Calculated properties

When Zr substituting for Hf in C15 HfZn2 in Fd-3m (1 in 8) is calculated with MACE-MPA-0 (machine-learned potential), the ΔE_sub is -0.25 eV.

When a sheet of 2H-MoTe2 in P63/mmc (2 layers) is calculated with HSE06@PBE, the ionization potential is 4.92 eV. Experiment gives MoTe2 (P63/mmc) an ionisation energy of 4.9 eV ((0001) face, photoemission).

When the (11-20) surface of NiSnSb2 in R3m (6.3 Å film) is calculated with PET-OMat-S (machine-learned potential), the surface energy is 0.23 J/m2.

We ran DFT-PBE on a neutral vacancy on the oxygen sublattice (site 3 of 4) in NaInW2O8 (sodium indium tungstate) in P2 (24 atoms per supercell) and found that its calculated max. energy gap near EF is 1.537 eV and its calculated E_gap (HOMO-LUMO) is 1.537 eV.

When the (11-20) surface plane of InAl2Sb3 in P3m1 (9.0 Å thick film) is calculated with DFT-r2SCAN (remark: doubtful: it includes the strain energy of another functional's geometry), the surface energy is 0.54 J/m2.

We ran DFT-PBEsol on the (11-20) surface plane of Ti2NO in R-3m (7.5 Å thick film) and found that its surface energy is 2.59 J/m2.

We ran vdW-DF-cx on the (11-20) surface plane of P2-sodium cobalt oxide (4.4 Å thick film) and found that its WF is 3.17 eV.

When Al3GaAs2Sb2 in Pmm2 is calculated with PBE+D3(BJ), the directional harmonic mean hole mass ⟨1/mh*⟩⁻¹ is 0.152 m_e.

We ran MACE-MPA-0 (machine-learned potential) on Sc2AlN3 in C2/m and found that its arithmetic mean of the Voigt and Reuss shear moduli is 144.6 GPa and its isotropic Young's modulus in the Voigt–Reuss–Hill (VRH) scheme is 354.2 GPa.

When GaH3 (gallane) in Fd-3m is calculated with revPBE+D3(BJ), the volume per atom is 12.6 A^3/atom.

We ran DFT-PBEsol on the (0001) surface plane of alpha-magnesium (12.8 Å thick film) (remark: doubtful: the k-mesh, or the interpolation on it, may be too coarse) and found that its D(E) averaged from about 0.2 eV below to about 0.2 eV above EF is 0.480 states/eV per atom.

When Tl2TiF6 in P-3m1 is calculated with DFT-r2SCAN, the density ρ is 6.531 g/cc, the average nearest-neighbor distance ⟨dNN⟩ is 2.107 Å, the lattice parameter a is 5.923 Å, the unit-cell edge length c is 4.776 Å and the mean interatomic distance between thallium and its 12 nearest neighbouring atoms is 3.014 Å. Experiment gives it a = 5.961, c = 4.856 Å (powder X-ray diffraction).